Task: estimate the DFT-HSE06 result for Y3SeP2 in Immm.
Answer: formation energy -2.00 eV per atom

Measurements on MgS (Fm-3m) find a volume of 17.61 Å³/atom (diffraction).
Q: What does BEEF-vdW give for MgS (magnesium monosulfide) in P4_2/mnm?
A: The volume is 24.1 Å³ per atom.